HSE03 gives a sheet of W2HfS3Se3 a theoretical lowest direct band-gap energy E_dir of 0.784 eV.

PBE predicts that Li4AgCl5 [R-3m] has a lowest optical-branch frequency at the BZ center (negative for an imaginary mode) of 37.58 cm^-1.

HSEsol gives a two-dimensional crystal of NaBiCl4 a theoretical energy band gap of 3.71 eV.

PBEsol+D3 gives a sheet of Bi2Br2ClI3 (remark: doubtful) an E_vac − E_VBM of 6.44 eV.

PET-OMat-S (machine-learned potential) gives rock-salt BaTe [Fm-3m] (+2.4% uniaxial strain along [001], other dimensions held) a strain energy E_s of 4.642 meV/atom and a uniaxial stress (+ tensile, − compressive) of 1.315 GPa.

r²SCAN+rVV10 predicts that K2PtCl4 [P4/mmm] has an atomic volume of 28.0 Å3/atom. In experiments on K2PtCl4 (P4/mmm), the volume is 29.23 Å³/atom (diffraction).

GW (G0W0 from PBE) gives rock-salt PbS (ε_[110] = +2%, uniaxial) a theoretical lowest direct band-gap energy E_dir of 0.618 eV. When unstrained PbS (rocksalt, Fm-3m) is measured, the smallest direct gap is 0.41 eV (300 K, direct).

LDA gives ZrN [P63/mmc] (-0.75% uniaxial strain along [11-20]) (remark: doubtful) an avg. Fermi velocity v_F of 4.804 10⁵ m/s.

MACE-MPA-0 (machine-learned potential) predicts that ZnPt [Pm-3m] has an atomic volume of 14.6 Å3/atom. Experimentally, ZnPt (P4/mmm) has a volume of 14.40 Å³/atom (diffraction).

PBEsol predicts that Mn2FePtNi12 [Pmmm] ((010) in-plane biaxial strain of +1%) has a net spin moment of 1.05 μ_B/atom.

GFN1-xTB (tight binding) gives B2NP [R3m] (Pm ordering, 50% unlike pairs) an energy per atom referenced to the R3m atomic arrangement of 0.000 meV/atom.

r2SCAN gives rock-salt SnSb ((001) in-plane biaxial strain of +3%) an atomic volume of 30.5 Å3/atom. In experiments on unstrained SnSb (Fm-3m), the volume is 28.79 Å³/atom (diffraction).

LDA gives Co3Ge2 [P-6m2] (ε_[0001] = +1.5%, uniaxial) a net spin moment of 0.28 μ_B/atom.

r²SCAN+D3(BJ) gives Pt3Se2Te4 [Cm] an a of 12.44 Å, a unit-cell parameter b of 3.949 Å, a unit cell dimension c of 8.625 Å, a volumetric mass density of 9.853 g/cm3, an avg. NN distance r_NN of 2.619 Å and an interaxial angle β in the conventional cell of 94.39 °.

PBEsol predicts that Fe3Se4 [C2/m] (FM state) has an a of 11.79 Å, a unit-cell parameter b of 3.431 Å, a unit cell dimension c of 5.920 Å, a volumetric mass density of 7.525 g/cm3, an avg. NN distance r_NN of 2.345 Å and an interaxial angle β in the conventional cell of 117.0 °. In experiments on Fe3Se4 (C2/m), b = 3.53 Å (diffraction, on the paper's own axes). In experiments on Fe3Se4 (monoclinic, pseudo NiAs type, C2/m), the density is 6.52 g/cm³ (powder, 293 K, X-ray density from cell, neutron diffraction).

PBE gives HfTi3Si4 [Pm] a near-Fermi-level density of states (DOS, window half-width ≈ 0.2 eV) of 0.302 states/eV per atom.

CHGNet 0.3.0 (machine-learned potential) gives fcc Fe (remark: not the ground state) an atomic volume of 10.7 Å3/atom. As measured, Fe (Fm-3m) has a volume of 11.58 Å³/atom (diffraction).

PBEsol predicts that Pt3IrGe2Si2 [Pm] has a volumetric mass density of 13.31 g/cm3, an avg. NN distance r_NN of 2.440 Å, an a of 5.588 Å, a unit-cell parameter b of 3.627 Å, a unit cell dimension c of 6.027 Å and an interaxial angle β in the conventional cell of 90.31 °.

SevenNet-l3i5 (machine-learned potential) predicts that ZnSn2PbO4 [I4mm] has a formation energy of -1.22 eV per atom.

PBE predicts that InB2P3 [R3] (+2% (11-20) biaxial strain, out-of-plane dimension fixed) has a theoretical energy band gap of 0.41 eV.

MACE-MPA-0+D3(BJ) (machine-learned potential) gives In3GaTeSe3 [P3m1] (ε_[11-20] = -1%, uniaxial) a strain energy E_s of 0.528 meV/atom and a uniaxial stress (+ tensile, − compressive) of -0.571 GPa.

r2SCAN predicts that Sc5Al2Sb7 [C2/m] has a volumetric mass density of 5.312 g/cm3, an avg. NN distance r_NN of 2.896 Å, an a of 13.18 Å, a unit-cell parameter b of 5.837 Å, a unit cell dimension c of 9.289 Å and an interaxial angle β in the conventional cell of 98.12 °.

PBE predicts that Na3CoO3 [I-43m] (-2.25% uniaxial strain along [001], other dimensions held) (remark: doubtful) has a hole effective mass (harmonic mean over directions) of 2.458 m_0.

PET-OMat-S+D3(BJ) (machine-learned potential) predicts that cassiterite (SnO2) ((001) in-plane biaxial strain of +1.2%) has a lowest optical-branch frequency at the BZ center (negative for an imaginary mode) of -81.37 cm^-1.